DFT results

In experiments on BaMoP2O8 (C2/m), the ordered moment is 1.42 μB (for Mo, with a calculated covalent form factor, at 1.5 K, by neutron diffraction, on a powder). At the DFT-PBEsol level, yavapaiite-type BaMoP2O8 (under biaxial strain of -0.8% in the (001) plane) (remark: doubtful: differences from other cells or methods may come from unequal k-meshes, smearings or other settings) shows a largest spin moment on one atom of 1.667 μB. At the DFT-PBEsol level, PtCoGeSi in P2_1/m shows a density of states within about 0.2 eV of the Fermi level of 0.209 states/eV per atom. At the PET-OMAD-S (machine-learned potential) level, ordered Cs0.5K0.5Cl0.5I0.5 in R3m shows an energy of formation of -1.79 eV per atom. According to PET-OMAD-S (machine-learned potential), ZnAuGe2 in Pmn2_1 (remark: doubtful: it relaxed to a cell whose proportions differ from the given one's by over 8%) has a lowest optical phonon at the zone centre (negative if imaginary) of 26.75 cm⁻¹. According to DFT-PBEsol, KTiSSe in Pmm2 (remark: doubtful: it includes the strain energy of another functional's geometry) has an energy of formation of -1.03 eV per atom. At the PBE+D3(BJ) level, WMoSe4 in P-6m2 (remark: without LO-TO splitting) shows a top optical phonon of 349 cm⁻¹. At the PET-OMat-S (machine-learned potential) level, ordered Ni3Li3ZnSn0.5Ge0.5 in Fmm2 shows a shear modulus (Hill average) of 37.02 GPa and a Young's modulus (Hill average) of 96.67 GPa. According to DFT-PBE, ordered Na0.5Li0.5NbO3 in R3 (at 12 GPa) has a change in volume of -9.104 %.